ordered Hf0.5Zr0.5SnS4 [I-4m2] by GAM => computed minimum direct band gap 1.319 eV
AlAsGa2P2 [I-4m2] by DFT-HSE06 => computed minimum direct band gap 2.273 eV
Al7NP3As3 [R3m] by HISS => computed minimum direct band gap 1.394 eV, harmonic mean of the directional hole effective masses 0.360 m_0
In2S3 [C2/m] by CAM-B3LYP+SOC => computed minimum direct band gap 4.378 eV [lab value: In2S3 (β, I41/amd): smallest direct gap 2.03 eV (300 K, optical)]
ordered Cd0.75Hg0.25Se0.25Te0.75 [Pmm2] by DFT-HSE06 => computed minimum direct band gap 0.967 eV
Ga7AlSb8 [R3m] by DFT-PBEsol (remark: doubtful: the gap is so narrow that the bands may be crossed or inverted) => computed minimum direct band gap 0.080 eV
CdPb2Se4Sn [R3m] by DD-PBE0 => computed minimum direct band gap 0.476 eV
ordered Zn0.5Cd0.5P2 [Pc], +4.5% [010]/[001] shear strain by DFT-PBEsol => computed minimum direct band gap 1.622 eV
AlB2N3 [P6_3mc], -1% equibiaxial strain in (0001) by DFT-HSE06 => computed minimum direct band gap 6.506 eV
O9SnSr3Ti2 [P-3m1], uniaxial [11-20] strain of -2.4% by GW (G₀W₀@r²SCAN) => computed minimum direct band gap 4.562 eV
Cl4Cs2RbTl [I4/mmm] by r²SCAN+D3(BJ)-ATM => computed minimum direct band gap 4.393 eV
Sn3S2Se4 [P-3m1] by DFT (LDA) => computed minimum direct band gap 0.942 eV
gamma-indium(II) selenide, +3% [1-100]/[0001] shear strain by AK13 => computed minimum direct band gap 1.632 eV [lab value: unstrained InSe (rhombohedral, R3m): smallest direct gap 1.35 eV]
Pb5S6Sn [P-3m1] by DFT-HSE06 => computed minimum direct band gap 0.625 eV
S4SnTi [P222_1] by DFT-HSE06 => computed minimum direct band gap 2.722 eV
Cu2I4Zn [P-42m] by OFR2 => computed minimum direct band gap 1.602 eV [lab value: Cu2I4Zn (I-42m): band gap 3.1 eV (film, optical absorption)]
aluminium niobate [F-43m], external pressure of 4 GPa by DFT-HSE06 => computed minimum direct band gap 6.638 eV
ordered AlP0.5As0.5 [P-4m2], -2% equibiaxial strain in (110) by DFT-HSE06 => computed minimum direct band gap 1.975 eV
dicopper trioxide [Fdd2] by DFT-PBEsol (remark: doubtful: the gap is so narrow that the bands may be crossed or inverted) => computed minimum direct band gap 0.082 eV
ordered TiPdGe0.5Si0.5 [R3m], +1.2% equibiaxial strain in (0001) by TASK => computed minimum direct band gap 1.448 eV
BaAl2O4 [C2], -2.4% uniaxial strain along [001] by DFT-PBEsol => computed minimum direct band gap 4.357 eV [lab value: unstrained BaAl2O4 (P63): band gap 5.8 eV (approximate)]
HNSr [I4mm] by DD-RSH-CAM => computed minimum direct band gap 3.947 eV
gallium(II) telluride [R-3m], ε = +1.5% along [11-20], all other strain components zero by HSE06+D3(BJ) => computed minimum direct band gap 1.078 eV, energy relative to the unstrained structure 1.682 meV/atom, uniaxial tensile stress (negative in compression) 1.233 GPa [lab value: GaTe (P63/mmc): smallest direct gap 1.45 eV (film, optical transmission)]
Mg2Te3Zn [Cc] by DFT-r2SCAN => computed minimum direct band gap 2.590 eV